First-principles data

DFT-HSE06 gives Sr2NiTeO6 (No. 14) a calculated minimum vertical gap between the valence and conduction bands of 3.73 eV. In the lab, Sr2NiTeO6 (C2/m) shows a band gap of 3.71 eV (powder, 298 K, diffuse reflectance).